DFT results

1. LuTaO4 (Cmc21, #36): PBEsol volume per atom 13.0 Å^3/atom; vs expt.: LuTaO4 (P2/c): volume 11.92 Å³/atom (diffraction)
2. InAuI2 (C2/m, #12): HSE06 volume per atom 42.3 Å^3/atom
3. InAlBAs3 (Pmn21): PET-OMAD-S (machine-learned potential) volume per atom 20.9 Å^3/atom
4. BaNi2Pb2O7 (I4/mmm, #139): HISS (remark: not the ground state) volume per atom 13.0 Å^3/atom
5. Ag2HgGeSe3Te (Cm, #8), P = 3 GPa: r2SCAN+SOC volume per atom 25.8 Å^3/atom
6. AgNCO (P21/m, #11), -3% strain applied along the [100] axis: rVV10 volume per atom 14.8 Å^3/atom; vs expt.: unstrained AgNCO (P21/m): volume 14.89 Å³/atom (diffraction)
7. GaO (Immm), +3% biaxial strain in the (001) plane: PBEsol volume per atom 14.0 Å^3/atom
8. In2Pb (C2/m): PET-MAD-S 1.6 (machine-learned potential) volume per atom 28.0 Å^3/atom
9. BaRh6Si4 (P-6m2, #187): r2SCAN+SOC volume per atom 15.1 Å^3/atom
10. ordered In0.25Al0.75Sb0.5As0.5 (Cm, #8), (010) in-plane biaxial strain of +0.8%: PET-MAD-S 1.6+D3(BJ) (machine-learned potential) volume per atom 27.2 Å^3/atom
11. MgLaPt2Zn2 (P-3m1, #164): PBEsol volume per atom 18.8 Å^3/atom
12. ordered In0.2Sc0.2Al0.6N (R3m, #160): PBEsol volume per atom 12.2 Å^3/atom
13. ordered Mg0.25Zn0.75Te (Pm, #6): r2SCAN+D3(BJ)-ATM volume per atom 29.4 Å^3/atom
14. BeHgZnTe3 (Imm2, #44): LDA volume per atom 27.2 Å^3/atom
15. PtS (P42/mmc, #131), +2% strain applied along the [100] axis: PET-OMat-S (machine-learned potential) volume per atom 19.2 Å^3/atom; vs expt.: unstrained PtS (P42/mmc): volume 18.36 Å³/atom (diffraction)
16. LaPtBiO6 (P312, #149): HISS volume per atom 14.3 Å^3/atom
17. Sr2PCl (R-3m): optB88-vdW volume per atom 30.1 Å^3/atom
18. GeBiTe3 (R-3, #148): r2SCAN+D3(BJ) volume per atom 33.9 Å^3/atom
19. In2As (P63/mmc, #194): HSE06 volume per atom 23.9 Å^3/atom
20. AlSb (P42/mnm): optB88-vdW volume per atom 31.8 Å^3/atom; vs expt.: AlSb (F-43m): volume 28.86 Å³/atom (diffraction)
21. BaNi2Si2 (C2/m, #12): r2SCAN volume per atom 19.7 Å^3/atom; vs expt.: BaNi2Si2 (Cmcm): volume 19.70 Å³/atom (diffraction)
22. Pt5Pd (Cmmm, #65): LDA volume per atom 14.7 Å^3/atom
23. SrCaNCl (R-3m): LDA volume per atom 19.6 Å^3/atom
24. LiAu (P4/nmm, #129), superlattice, 4/4 stacking: r2SCAN volume per atom 17.7 Å^3/atom
25. Pb2SnS3 (Immm), +1% biaxial strain in the (010) plane: r2SCAN volume per atom 26.4 Å^3/atom
26. ordered ZnS0.5Se0.5 (R3m, #160): MACE-MPA-0+D3(BJ) (machine-learned potential) volume per atom 21.1 Å^3/atom
27. ordered MoS0.5SeTe0.5 (R3m, #160), (0001) in-plane biaxial strain of -2.4%: r2SCAN+D3(BJ)-ATM volume per atom 20.4 Å^3/atom
28. BiSbIn2S6 (Pm, #6): PET-OMat-S (machine-learned potential) volume per atom 26.0 Å^3/atom
29. ScMoN3 (Ama2), +3% biaxial strain in the (100) plane: PBEsol volume per atom 13.3 Å^3/atom
30. Rb3Ag3Sb2 (R-3m, #166): PET-MAD-S 1.6 (machine-learned potential) volume per atom 34.0 Å^3/atom
31. ordered Mg0.4Hg0.2Zn0.4Te (I-4m2, #119), P = 1.5 GPa: SCAN volume per atom 30.5 Å^3/atom
32. Ta3Si (I4/mmm): SevenNet-0 (machine-learned potential) volume per atom 17.0 Å^3/atom